First-principles data

1. Ba4PBiO [I4mm], +1.5% shear strain between [100] and [001]: HSEsol calculated minimum direct band gap 1.027 eV, E(ε) − E(0) 0.406 meV/atom, shear stress σs 0.257 GPa
2. Al2Cu2S2TeSe [#8]: MACE-MPA-0 (machine-learned potential) lowest optical phonon frequency at Γ (imaginary shown as negative) 16.09 cm^-1
3. ScZr4TaSi4 [#83]: DFT (PBEsol) atomic volume 17.7 A^3/atom
4. B7NP6 [#146], on the lattice of B7NAs6: DFT (r2SCAN) (remark: without LO-TO splitting) highest phonon wavenumber at q = 0 (without LO–TO splitting) 754 cm^-1
5. Cs2ZnCl2Br2 [#139]: DFT (r2SCAN) (remark: doubtful) directionally averaged hole effective mass (harmonic mean) 2.192 m_0
6. chalcopyrite CuGaTe2 [I-42d]: DFT (r2SCAN) (remark: without LO-TO splitting) highest phonon wavenumber at q = 0 (without LO–TO splitting) 205 cm^-1
7. Hf2Ga [#139], on the lattice of Ti2Ga: optB86b-vdW mean density of states in a window of roughly ±0.2 eV centred on EF 0.712 states/eV per atom, average vF 4.280 10⁵ m/s
8. VPt3 [#221]: DFT (r2SCAN) total magnetic moment per atom 0.35 μ_B/atom; vs experiment: saturation moment per atom 0.025 μB (4.2 K, high-field magnetization to 150 kOe)
9. BaCu2Si [Pmmn], on the lattice of BaNi2Si: DFT (r2SCAN) λep 0.350, conduction-electron mean free path at 300 K 10.04 nm
10. RbSnInBr2Cl4 [#5]: HISS electron band mass 0.92 m_0
11. Pb3Sn2S4Se [R3m], +1.6% biaxial strain in the (0001) plane: DFT (r2SCAN) lattice parameter a 4.270 Å, ρ_calc 6.627 g/cc, minimum first-shell distance around S 2.931 Å, maximum first-shell bond length around sulfur 3.012 Å, strain perpendicular to the (0001) plane -1.506 %
12. V3Zn6Al2Ga [#12]: PET-OMat-S (machine-learned potential) lowest optical phonon frequency at Γ (imaginary shown as negative) 112.5 cm^-1